First-principles data

Task: estimate the PET-OMat-S (machine-learned potential) result for Sc5FeTe6 in P-31m.
Answer: mean atomic volume 25 Å³ per atom

Q: What does r2SCAN meta-GGA give for Ca3ZnO4 in Cmmm (uniaxially strained by -1.6% along [001])?
A: The mean atomic volume is 13 Å³ per atom.

Q: What does MACE-MPA-0 (machine-learned potential) give for Ag2InAlS2Se2 in P1?
A: The mean atomic volume is 25 Å³ per atom.

Q: What does HSE06 hybrid DFT give for TaRuN2 in P321?
A: The mean atomic volume is 11 Å³ per atom.

Q: What does DFT-LDA give for CsYSe2 in P-3m1?
A: The mean atomic volume is 30 Å³ per atom.

Q: What does PET-OMat-S (machine-learned potential) give for Sc2ZnC in P63/mmc?
A: The mean atomic volume is 17 Å³ per atom.

Task: estimate the PET-OMat-S (machine-learned potential) result for VPd6In in P4/mmm.
Answer: mean atomic volume 16 Å³ per atom

Q: What does WC give for Rb2SrSe2O8 in R-3m?
A: The mean atomic volume is 16 Å³ per atom.

Q: What does DFT (PBEsol) give for Cd2Pb2PSb3 in C2?
A: The mean atomic volume is 33 Å³ per atom.

Task: estimate the r2SCAN meta-GGA result for KLiAg3NBr2 in R3m.
Answer: mean atomic volume 22 Å³ per atom

Task: estimate the DFT (PBEsol) result for Sc3NiGa2Al3 in P-62m.
Answer: mean atomic volume 17 Å³ per atom

Q: What does r2SCAN meta-GGA give for InSnSb in P3m1 (uniaxially strained by -0.75% along [0001])?
A: The mean atomic volume is 29 Å³ per atom.

Task: estimate the HSE06 hybrid DFT result for ScCdNi4 in F-43m.
Answer: mean atomic volume 13 Å³ per atom

Q: What does DFT-LDA give for CsCl-type CoSi (uniaxially strained by +1% along [001])?
A: The mean atomic volume is 10 Å³ per atom.

When Pd (Fm-3m) is measured, the volume is 14.71 Å³/atom (diffraction).
Q: What does DFT (PBEsol) give for Pd?
A: The mean atomic volume is 15 Å³ per atom.

Q: What does HSE06 hybrid DFT give for Sc2AlN3 in I4/mmm ((001) plane strained biaxially by -1%)?
A: The mean atomic volume is 10 Å³ per atom.

Task: estimate the DFT (PBEsol) result for ZrNb2Mo3 in P4/mmm.
Answer: mean atomic volume 17 Å³ per atom

Task: estimate the r2SCAN meta-GGA result for Ti4Cr in I4/m ((001) plane strained biaxially by -3%).
Answer: mean atomic volume 15 Å³ per atom

Q: What does DFT (PBEsol) give for In2Al2PSb3 in Pmm2?
A: The mean atomic volume is 29 Å³ per atom.

Task: estimate the HSE06 hybrid DFT result for Ba2SrAu in P4/mmm.
Answer: mean atomic volume 46 Å³ per atom

Task: estimate the optPBE-vdW result for LaPt2Zn2 in Fmmm.
Answer: mean atomic volume 20 Å³ per atom

Experiment gives unstrained In2Ge2O7 (C2/m) a volume of 12.73 Å³/atom (300 K, diffraction).
Q: What does r2SCAN meta-GGA give for monoclinic In2Ge2O7 ((001) plane strained biaxially by +0.5%)?
A: The mean atomic volume is 13 Å³ per atom.

Q: What does HSE06 hybrid DFT give for TiWB2 in Amm2?
A: The mean atomic volume is 10 Å³ per atom.

Task: estimate the r2SCAN meta-GGA result for In3GaP2Sb2 in C2.
Answer: mean atomic volume 28 Å³ per atom